DFT results

Sn2SSe, 2D sheet, +1.2% uniaxial strain along the shortest lattice vector | PET-OMAD-S (machine-learned potential) (remark: without LO-TO splitting) | maximum zone-center phonon frequency (no LO-TO splitting) 266 cm-1
tetragonal MnO (I-4m2), -1.5% biaxial strain parallel to (001) | DFT-LDA | net magnetic moment μ 0.0 μB/atom
NdRh3C (Pm-3m), -0.75% biaxial strain in the (001) plane | GGA-PBEsol | E_strain 1.688 meV per atom | average of the two in-plane principal stresses (tension taken as positive) -2.420 GPa
Pb5SSe2Te2 (Imm2) | rev-vdW-DF2 | calculated Eg^dir 0.253 eV
PtNi3Ge4 (P4/mmm) | DFT-LDA | N(E) within ~0.2 eV of EF 0.537 states/eV per atom
tetragonal Pb2AlNbO6 (P4/mmm) | DFT-LDA | calculated energy gap 0.7 eV
cubic Na3AsSe3 (P2_13), -2.4% biaxial strain parallel to (001) | DFT-LDA (remark: doubtful) | me* 1.77 m₀
In2BP2As (Imm2) | PBE0@PBE | calculated energy gap 1.6 eV
trigonal BeZn2SSe2 (P3m1) | PET-OMat-S (machine-learned potential) | cell volume per atom 20 Å³/atom
cubic CaTiO3 (Pm-3m) | GW (G0W0@LDA) | calculated energy gap 3.5 eV; vs lab value: CaTiO3 (Pnma): band gap = 3.5 eV (approximate value)
rhombohedral SrHgF3 (R3c) | GGA-PBEsol | density ρ 6.106 g cm⁻³ | ⟨dNN⟩ 2.424 Å | lattice parameter a 6.315 Å | c-axis lattice parameter 16.31 Å | average nearest-neighbor distance at the 6-coordinate Sr site 2.419 Å
monoclinic FePtPdNi (P2/m), under uniaxial strain of +4.5% in the [100] direction | GGA-PBE | net magnetic moment μ 1.1 μB/atom
hcp Ag, -0.75% biaxial strain parallel to (0001) | AM05 | N(E) within ~0.2 eV of EF 0.292 states/eV per atom | ⟨vF⟩ 13.18 10⁵ m/s
monoclinic HfTi2SiO8 (C2/m), +2% biaxial strain parallel to (001) | PW91 | directionally averaged hole effective mass (harmonic mean) 2.329 m₀
PdNiGe2 (Pmc21) | GGA-PBEsol | N(E) within ~0.2 eV of EF 0.299 states/eV per atom
monoclinic InS (C2/m) | PBE0 | calculated Eg^dir 2.750 eV; vs lab value: InS (Pnnm): smallest direct gap = 2.44 eV (single crystal, 300 K, optical measurements)
ilmenite NaBiO3 (R-3) | DFT-LDA | calculated Eg^dir 1.323 eV
tetragonal TiTa2Nb2Ru5 (P4/mmm), +1.5% biaxial strain parallel to (001) | PET-MAD-S 1.6 (machine-learned potential) | E_strain 3.218 meV per atom | average of the two in-plane principal stresses (tension taken as positive) 2.259 GPa
3C-SiC | HSE | calculated Eg^dir 5.739 eV; vs lab value: smallest direct gap = 6.0 eV (3C, 298 K)
tetragonal HfZrO4 (P4/mmm), under 2 GPa | HSE06@PBE | calculated energy gap 5.2 eV
tetragonal Tl2BrI (P4/mmm) | PET-OMAD-S (machine-learned potential) (remark: without LO-TO splitting) | maximum zone-center phonon frequency (no LO-TO splitting) 65 cm-1
Cd3MnTe4 (Pmm2) | GGA-PBEsol | E_f -0.3 eV atom⁻¹
bromargyrite (AgBr) | PBE+D3(BJ)+SOC | E_f -0.4 eV atom⁻¹; vs lab value: formation enthalpy = -100.4 kJ/mol (298.15 K)
rhombohedral Zn3InScO6 (R3m), +3% strain along [11-20], no Poisson relaxation | r²SCAN | ⟨dNN⟩ 2.007 Å | shortest center-to-vertex distance in the Zn coordination polyhedron 1.948 Å | first-shell Zn bond distance (max.) 2.076 Å
Co6PtNi (P-6m2) | DFT-LDA (remark: doubtful: it includes the strain energy of another functional's geometry) | E_f 0.0 eV atom⁻¹
rhombohedral Sc2LaAlO6 (R3) | r²SCAN | density ρ 5.063 g cm⁻³ | ⟨dNN⟩ 2.000 Å | lattice parameter a 5.444 Å | c-axis lattice parameter 13.49 Å | average nearest-neighbor distance at the 6-coordinate La site 2.557 Å
orthorhombic NbRu3O8 (Cmmm), under uniaxial strain of -1.5% in the [100] direction | revPBE | N(E) within ~0.4 eV of EF 0.605 states/eV per atom | E_strain 1.577 meV per atom | σ (uniaxial, tension positive) -3.402 GPa
K2SnTe3 (Cmce), -0.75% biaxial strain in the (010) plane | GGA-PBE | E_strain 0.552 meV per atom | average of the two in-plane principal stresses (tension taken as positive) -0.247 GPa
cubic SrCd3Se4 (Pm-3m) | GGA-PBE | density ρ 5.952 g cm⁻³ | ⟨dNN⟩ 2.956 Å | lattice parameter a 5.912 Å | average nearest-neighbor distance at the 6-coordinate Sr site 2.956 Å
In3P2As (P3m1), +1.5% biaxial strain in the (0001) plane | PET-OMat-S+D3(BJ) (machine-learned potential) | lowest zone-center optical phonon frequency (negative if imaginary) 40.79 cm-1
orthorhombic KRbAu2O4 (Amm2), -3% biaxial strain parallel to (001) | PBE+D3 (remark: doubtful: it relaxed to a cell whose proportions differ from the given one's by over 8%) | E_strain 11.08 meV per atom | average of the two in-plane principal stresses (tension taken as positive) -3.023 GPa
orthorhombic YScAlN3 (Imm2) | r²SCAN | cell volume per atom 12 Å³/atom